crystal & space group & system & functional & result & experimental value \\
\hline
NiZr7Te14 & P-3, trigonal & - & DFT (r2SCAN) & calculated band-gap energy 0.00 eV & - \\
LaAlGe3O9 & R-3, rhombohedral & - & DD-r2SCANH with spin-orbit coupling & DD-r²SCANH direct–fundamental gap difference E_g,dir − E_g 0.24 eV & - \\
Sr2P7Br & P213 & (110) surface & DFT (r2SCAN) & ionization energy 5.10 eV & - \\
ThMn2B2C & I4/mmm, tetragonal & - & DFT (r2SCAN) & shear modulus G 89 GPa; modulus of elasticity in tension 220 GPa & - \\
CdAl2SiSb4(102) surface & I-42m, tetragonal & - & r2SCAN+rVV10 & surface energy σ 0.70 J/m^2 & - \\
antiferrodistortive SrTiO3 & - & - & DD-r2SCANH with spin-orbit coupling & calculated band-gap energy 3.81 eV & band gap 3.26 eV (perovskite, single crystal, 3 K, optical absorption) \\
monoclinic NiP2 & - & He in an interstitial position & DFT (r2SCAN) & interstitial helium binding energy -1.66 eV; lattice volume expansion due to a single helium interstitial 9.0 Å^3; ΔM_tot of the cell on adding one He atom 0.00 μB & - \\
KMgB3O6 & C2221, orthorhombic & - & hybrid DFT (HSE06) & calculated band-gap energy 6.15 eV & - \\
In2AlO4F & Pnma, orthorhombic & - & r2SCAN+rVV10 & mean atomic volume 11.3 Å3/atom & - \\
Hf16Ta4TlC16Sb8 & C2/m, monoclinic & - & r2SCAN+rVV10 & mean atomic volume 17.1 Å3/atom & - \\
BiInTe2 & Fd-3m, cubic & - & DFT (r2SCAN) & net spin moment 0.00 μB/atom & - \\
Cs2HgCd2Te4 & Ibam, orthorhombic & - & G0W0 from r2SCAN (with r2SCAN's spin-orbit coupling added) & calculated G0W0+SOC direct band gap 2.33 eV; calculated energy difference between the lowest direct and fundamental quasiparticle gaps (G₀W₀ including spin–orbit coupling) 0.00 eV & - \\
La2PdGa & Pmmn, orthorhombic & - & DFT (r2SCAN) & bulk modulus 58 GPa & - \\
FeGa4 & P4/mmm & - & DFT (r2SCAN) & maximum atomic magnetic moment μ_max 1.99 μB; net magnetization 0.00 T; magnitude of the spin polarisation P at the Fermi energy 0.00 %; energetic preference for ferromagnetism over the lowest-lying alternative ordering -105 meV per magnetic atom & - \\
Lu2Mg7 & R3m, rhombohedral & - & DFT (r2SCAN) & formation energy from the elements 0.00 eV/atom & - \\
Ba3Sr2V3O13 & P-3, trigonal & - & DFT (r2SCAN) & net spin moment 0.00 μB/atom & - \\